AlBP2 (Pmn2_1, No. 31) by GW (G₀W₀@r2SCAN) → calculated minimum vertical band gap 1.541 eV
F6Ge4S (R3, No. 146) by PBEsol+D3(BJ) → calculated minimum vertical band gap 3.118 eV
AlAs4GaMgSn (I-4, No. 82), under 4 GPa pressure by HISS → calculated minimum vertical band gap 2.298 eV
AlGa2P2Sb (Cm), +2% biaxial strain in the (100) plane by GW (G₀W₀@HSE06) → calculated minimum vertical band gap 1.768 eV
CaO2 (Cmcm, No. 63), +3% (001) biaxial strain, out-of-plane dimension fixed by GLLB-SC → calculated minimum vertical band gap 5.584 eV
Ag3K3Sb2 (R-3m, No. 166) by DFT (r2SCAN) → calculated minimum vertical band gap 1.464 eV
GeLi2Se4Zn (I-42m, No. 121) by r2SCAN+SOC → calculated minimum vertical band gap 1.588 eV [experiment: GeLi2Se4Zn (monoclinic, Pc): band gap 2.5 eV (approximate value)]
GeS4Sb2 (R-3m, No. 166), (0001) biaxial strain, ε = -1% by hybrid DFT (HSE06) → calculated minimum vertical band gap 0.773 eV
HfMgN2 (I4_1/amd, No. 141), under uniaxial strain of +2.4% in the [100] direction by SCAN0 → calculated minimum vertical band gap 2.670 eV
CsRbAu2Cl2F4 (Cm) by hybrid DFT (HSE06) → calculated minimum vertical band gap 2.721 eV
AlGaIn2Se4 (C2, No. 5) by MN15-L → calculated minimum vertical band gap 1.968 eV
Mg3Ga2O6 (R3m) by WC → calculated minimum vertical band gap 2.618 eV
Pb5Se3Te2 (Immm), at 2 GPa by hybrid DFT (HSE06) → calculated minimum vertical band gap 0.663 eV
C3Si2Zr (Pmm2, No. 25) by hybrid DFT (HSE06) → calculated minimum vertical band gap 1.607 eV
K2PbSnSb2 (P3m1), on the lattice of K2PbSnAs2 by DFT-PBEsol → calculated minimum vertical band gap 0.660 eV
CdLi2Sb2Zn (R3m, No. 160) by M06-SX → calculated minimum vertical band gap 1.109 eV
BiS5SbSn2 (R3m, No. 160) by rVV10 (remark: doubtful: the gap is so narrow that the bands may be crossed or inverted) → calculated minimum vertical band gap 0.107 eV
Al5AsInSb5 (P3m1, No. 156), +3% (11-20) biaxial strain, out-of-plane dimension fixed by hybrid DFT (HSE06) → calculated minimum vertical band gap 0.818 eV, strain energy 21.09 meV atom⁻¹, mean in-plane stress (negative in compression) 3.622 GPa
AlGaN4Sc2 (P2/m, No. 10) by GW (G₀W₀@r2SCAN) → calculated minimum vertical band gap 2.348 eV
Rb4ZnSb2 (R-3m) by hybrid DFT (HSE06) → calculated minimum vertical band gap 1.404 eV
AsInSeZn (R3m, No. 160), (0001) biaxial strain, ε = +0.5% by DFT-PBEsol (remark: doubtful: the gap is so narrow that the bands may be crossed or inverted) → calculated minimum vertical band gap 0.063 eV
Au4CsP2Rb (I-4m2, No. 119) by ωB97X → calculated minimum vertical band gap 5.189 eV
AsGaIn3P3 (Cm, No. 8), (001) biaxial strain, ε = +2.4% by r2SCAN+D4 → calculated minimum vertical band gap 0.515 eV
CdO6SiZn3 (R3m, No. 160) by PBEsol0+SOC → calculated minimum vertical band gap 2.584 eV
GeINaO6 (P312, No. 149), (0001) biaxial strain, ε = -2% by DFT (r2SCAN) → calculated minimum vertical band gap 3.911 eV
Cd2MgSeTe2 (Cm, No. 8) by DFT (LDA) → calculated minimum vertical band gap 0.797 eV
MgN2Sn (I-42d, No. 122), ε = +2% along [100], all other strain components zero by DFT (LDA) → calculated minimum vertical band gap 0.973 eV [experiment: unstrained MgN2Sn (alloy, Fm-3m): band gap 2.3 eV]
Al5As2Sb3 (Cm, No. 8), (001) biaxial strain, ε = +1.5% by HSEsol → calculated minimum vertical band gap 1.874 eV
Mg2STe (R3m, No. 160) by HISS+SOC → calculated minimum vertical band gap 2.429 eV
open-framework Si (Si24) (Cmcm), +1% biaxial strain in the (010) plane by hybrid DFT (HSE06) → calculated minimum vertical band gap 1.088 eV, strain energy 2.442 meV atom⁻¹, mean in-plane stress (negative in compression) 1.786 GPa [experiment: unstrained Si (Cmcm): smallest direct gap 1.51 eV (single crystal, optical absorption)]
ZnIn2SiO6 (R-3) by hybrid DFT (HSE06) → calculated minimum vertical band gap 3.514 eV
IrLiPSc (F-43m, No. 216) by HSEsol → calculated minimum vertical band gap 0.760 eV